CdC10N2H8I2 (Cmmm): calculated and measured properties

Volume: calculated: r²SCAN+rVV10 13.81 Å³/atom | expt.: 14.04 Å³/atom (210 K, diffraction)